Simulation summary

DFT-PBE gives BST50 (BaSrTi$_{2}$O$_{6}$) in Fm$\bar{3}$m a calculated least direct gap of 1.80 eV. Experimentally, BaSrTi2O6 (alloy, Pm-3m) has a smallest direct gap of 3.96 eV (film, optical transmittance).
r2SCANh gives thiospinel CuRh$_{2}$S$_{4}$ a volume of 16.7 Å³ per atom. When it is measured, the volume is 16.76 Å³/atom (diffraction).
SCAN gives chalcopyrite zinc tin arsenide a longitudinal speed of sound of 4.46 km/s, a transverse speed of sound of 2.54 km/s and a Debye temperature of 284 K. Measurements on it find a transverse speed of sound of 2.49 km/s and a Debye temperature of 266 K (chalcopyrite, calorimetric, 0 K value, low-temperature specific heat).
PBE0 predicts that CrOCl in Pmmn has a lattice constant a of 3.188 Å, a lattice constant b of 3.860 Å and a lattice constant c of 8.718 Å. Experimentally, CrOCl (Pmmn) has a = 3.179 Å (on the paper's own axes).
PET-OMat (a learned potential that was trained on PBE), at its own relaxed structure and not DFT's predicts that cubic antimony(III) oxide has a volume of 18.9 Å³ per atom. In experiments on it, the volume is 17.34 Å³/atom (diffraction).
DFT (LDA) gives B11 TiAu in P4/nmm a formation energy of -0.48 eV per atom.
BLYP, Reuss's bound, as under hydrostatic pressure predicts that NaCaB5O6(OH)6·5H2O in P-1 has a bulk modulus of 25 GPa.
BEEF-vdW predicts that NaIn(TeO$_{3}$)$_{2}$ in Pbca has a lattice constant a of 8.491 Å, a lattice constant b of 13.932 Å and a lattice constant c of 10.801 Å. Experiment gives it a = 8.265, b = 13.568, c = 10.673 Å (298 K, diffraction, on the paper's own axes).